crystal, symmetry, case, measured, theory, result
sodium tetrasilicate (Na₂Si₄O₉), P2₁/c, -, -, r²SCAN+rVV10, bulk modulus B 38 GPa
Zn₂NiRe₂TeO₁₄, P-31c, -, -, HSEsol, E_form -1.33 eV/atom
HgBe₃I₆, R-3, -, -, r²SCAN+rVV10, bulk modulus B 17 GPa
NaAsS₂, C2/c, -, -, r2SCAN meta-GGA, E_form -0.70 eV/atom
(010)-oriented MnC₂H₃PO₆·2H₂O surface, P2₁/c, -, -, r²SCAN+U+rVV10, surface energy γ 0.45 J m-2
CuGe₂P₃, Cc, -, -, r2SCAN meta-GGA, average volume per atom 19.1 Å³ per atom
strontium aluminate (SrAl₂O₄), C2, -, -, "an estimate of Ce³⁺'s light (r²SCAN+U ΔSCF and a learned potential's force constants, scaled to measurement)", estimated Ce³⁺ 5d–4f photoluminescence (PL) energy 3.45 eV
orthorhombic CuGeO3, Pmma, -, "band gap = 3.5 eV (orthorhombic chain germanate, optical absorption)", r²SCAN+U+rVV10, calculated bandgap 2.43 eV
Er2Pt9Ga3, C2/c, -, -, r2SCAN meta-GGA, average volume per atom 16.5 Å³ per atom
HfTa₃Ge₂C₃, P3m1, -, -, r²SCAN+rVV10, average volume per atom 13.4 Å³ per atom
(10-1)-oriented Li₂LuYTe₄ surface, P2/m, -, -, r²SCAN+rVV10, surface energy γ 0.59 J m-2
Li₂CuSiS₄, Pmn2₁, -, -, r2SCAN meta-GGA, net magnetization 0.00 μ_B/atom
barium zincate (BaZnO₂), P3₁21, (01-12) slab, -, "DD-RSH-CAM, as a correction to r²SCAN", depth of the valence band maximum below the vacuum level from DD-RSH-CAM 6.85 eV; E_vac − E_CBM (DD-RSH-CAM) 1.41 eV
Na2Sc2Hg3, I4/mmm, -, -, r²SCAN+rVV10, Wulff-averaged surface energy 0.53 J m-2; proportion of the equilibrium particle surface occupied by the dominant facet type 57 %; equilibrium crystal shape (ECS) flatness 3; elongation of the equilibrium crystal shape 1; energy of formation for a particle 5 nanometres in size -0.213 eV/atom
Tb₃AlBr₃, Pm-3m, -, -, r²SCAN+rVV10, bulk modulus B 55 GPa
wurtzite BeTe, P63mc, (10-10) surface, -, r²SCAN+rVV10, ionization potential (IP) 5.40 eV
(041)-oriented AcSnGe surface, Cmcm, -, -, r2SCAN meta-GGA, WF 3.73 eV
silicon diselenide (SiSe₂), P-3m1, -, SiSe2 (Ibam): density = 3.65 g/cm³, optB86b-vdW, density 4.74 g cm⁻³; formation energy ΔEcp relative to the most competing phases 63 meV atom⁻¹
EuSb₁₁As₁₂Te₃₅I, Cm, -, -, r²SCAN+rVV10, bulk modulus B 24 GPa
(211)-oriented LiFe₂Ir₄Ga surface, I4₁/amd, -, -, r2SCAN meta-GGA, surface energy γ 2.54 J m-2
AsTe2, C2/m, -, -, r²SCAN+D4, net magnetization 0.00 μ_B/atom
NiSnO3, R-3, -, -, HSE06 hybrid DFT, maximum atomic magnetic moment μ_max 1.72 μB; saturation magnetic polarisation Js 0.00 T; energy of the lowest non-ferromagnetic order relative to the ferromagnetic state -2 meV per magnetic atom
(10-14)-oriented CaTaN₂ surface, R-3m, sites: 2, -, "RPA, on RPBE's structures", adsorption energy of CO in the random phase approximation -0.43 eV
MgZnO2, I41/amd, -, "Mg0.5Zn0.5O (alloy): band gap = 4.5 eV (film, metastable solid solution)", r²SCAN+rVV10, calculated bandgap 2.64 eV
AgHF2, I4/mcm, (001) surface, -, r2SCAN meta-GGA, surface energy γ 0.32 J m-2
Hf6IrGa2, Cmcm, -, -, r2SCAN meta-GGA, density 13.00 g cm⁻³; formation energy ΔEcp relative to the most competing phases 136 meV atom⁻¹; atomization energy per atom 6.11 eV/atom; DOS(EF) 0.74 per eV per atom
La₃SnN, R-3m, -, -, r2SCAN meta-GGA, calculated bandgap 0.00 eV
Na₂MgSnSe₄, P4/nbm, -, -, r²SCAN+rVV10, average volume per atom 24.4 Å³ per atom
La3GaHf5Se3S10, C2/m, -, -, r2SCAN meta-GGA, average volume per atom 23.4 Å³ per atom
Hf₉Si₈N₁₆, P6₃/mcm, -, -, r2SCAN meta-GGA, average volume per atom 12.5 Å³ per atom
(112)-oriented TaW₂Mo surface, Pmma, -, -, r2SCAN meta-GGA, WF 4.72 eV
NaLiMg₂Zn₂Al₂Te₈, P-4, -, -, r2SCAN meta-GGA, calculated bandgap 2.42 eV